With PBE, we obtain for the (11-20) surface of MgZnTe2 in R3m (6.6 Å film) a theoretical energy gap of 2.11 eV.

Calculations on a slab model of the (11-20) surface of Ta2BP (roughly 8 angstroms thick, using the ordered phase's crystallographic axes, outermost boron atoms replaced by aluminum) with PBEsol yield a theoretical energy gap of 0.00 eV.

Calculations on Ta2NbMoCo12 in Imm2 with WC yield a theoretical energy gap of 0.00 eV.

Calculations on the (001) surface of MgTiN2 in Pnma (7.1 Å film) with PBE yield a theoretical energy gap of 1.60 eV.

With HSE06, we obtain for Na2Li2ScNbN4 in Pm a theoretical energy gap of 1.86 eV.

With PBE+D3(BJ), we obtain for cubic LiNaSiH6 in F-43m, No. 216 a theoretical energy gap of 1.66 eV.

Calculations on cotunnite-type strontium hydride with HSE06@PBE yield a theoretical energy gap of 4.22 eV.

Calculations on fluorite-type magnesium fluoride with PBE+D3 yield a theoretical energy gap of 6.01 eV. As measured, MgF2 (P42/mnm) has a band gap of 12.0 eV.

Calculations on a (100) slab of tetragonal ZrO2 (zirconium dioxide) in P42/nmc, No. 137 (9.1 Å thin film) with HSE03 yield a theoretical energy gap of 4.05 eV. Measurements on bulk ZrO2 (tetragonal, P42/nmc) find a band gap of 5.8 eV.

With r2SCAN, we obtain for rhombohedral Bi2Te2Se in R-3m, No. 166 a theoretical energy gap of 0.24 eV. As measured, it has a band gap of 0.3 eV.

Calculations on a (11-20) film of CdZnTe2 (about 9 Å thick ({110} on the underlying cubic axes)) with HSE06@PBE yield a theoretical energy gap of 2.36 eV.

Calculations on hexagonal Y3LiS3Te2 in P-62m, No. 189 with PBEsol yield a theoretical energy gap of 1.52 eV.

With PBE+D3(BJ), we obtain for a freestanding sheet of δ-gallium selenide (2 monolayers) a theoretical energy gap of 1.48 eV. As measured, GaSe (P63mc) has a band gap of 2.3 eV (film, 3 layers, 77 K, scanning tunnelling spectroscopy).

With HSE06, we obtain for monoclinic Sn4S5Se3 in Pm, No. 6 a theoretical energy gap of 1.11 eV. As measured, SnS1.25Se0.75 (alloy, P-3m1) has an optical gap of 1.71 eV (300 K, piezoreflectance).

Calculations on In5P3Sb2 in R3m with PBE0 yield a theoretical energy gap of 0.38 eV.

With r2SCAN, we obtain for a freestanding sheet of orthorhombic BN (boron nitride) in Fmm2, No. 42 (2 monolayers) a theoretical energy gap of 4.70 eV. Measurements on BN (hexagonal monolayer, P63/mmc) find an optical gap of 6.1 eV (monolayer, film, 10 K, deep-UV reflectance).

With PBEsol, we obtain for a tetragonal LiSbTe2(100) slab in P-421m, No. 113 (11.0 Å thin film) (remark: doubtful: the cell's symmetry or starting geometry may have kept it from a lower structure) a theoretical energy gap of 0.20 eV.

Calculations on rhombohedral Bi2CuLiO6 in R32, No. 155 with SCAN yield a theoretical energy gap of 0.00 eV.

Calculations on SnOS in P213 with HSEsol yield a theoretical energy gap of 0.86 eV.

Calculations on monoclinic LiNbO3 (lithium niobate) in C2/m, No. 12 with revPBE yield a theoretical energy gap of 3.52 eV. When LiNbO3 (R3c) is measured, the optical gap is 3.7 eV (298 K).

Calculations on the (100) surface of SiC in C2/m (5.0 Å film) with HSE06 yield a theoretical energy gap of 0.00 eV. As measured, bulk SiC (4H, P63mc) has a band gap of 3.23 eV (indirect).

Calculations on wurtzite MgTe in P63mc with HSE06@PBE yield a theoretical energy gap of 3.29 eV. Measurements on MgTe (P63mc) find a band gap of 3.49 eV (β, wurtzite, direct).

Calculations on orthorhombic Sr3P4 in Fdd2, No. 43 with rSCAN yield a theoretical energy gap of 1.09 eV.

With LDA, we obtain for a sheet of WSSe in R3m (2 layers) a theoretical energy gap of 1.03 eV. When WSSe (R3m) is measured, the optical gap is 1.84 eV (film, 1 layer, photoluminescence band centre).

Calculations on rhombohedral GaSbSe2Te in R3m, No. 160 with LDA yield a theoretical energy gap of 0.00 eV.

Calculations on a sheet of In2SeS in Cm (2 layers) with revPBE+D3(BJ) yield a theoretical energy gap of 1.39 eV.

Calculations on a freestanding sheet of monoclinic SnGeSb4Te8 in P2/m, No. 10 (2 monolayers) with HSE06@PBE yield a theoretical energy gap of 0.62 eV.

Calculations on AlIn2GaTe4 in I222 with AM05 yield a theoretical energy gap of 0.00 eV.

Calculations on the (11-20) surface of SnGe2SeTe2 in P3m1 (6.3 Å film) with r2SCAN yield a theoretical energy gap of 0.82 eV.

With LDA, we obtain for trigonal SnCdSb2 in P3m1, No. 156 a theoretical energy gap of 0.00 eV.

Calculations on monoclinic Mo4S3Te5 in Pm, No. 6 with GW (G0W0@PBE) yield a theoretical energy gap of 0.87 eV.

With r2SCAN, we obtain for orthorhombic Sn2CGe in Pmn21, No. 31 a theoretical energy gap of 0.00 eV.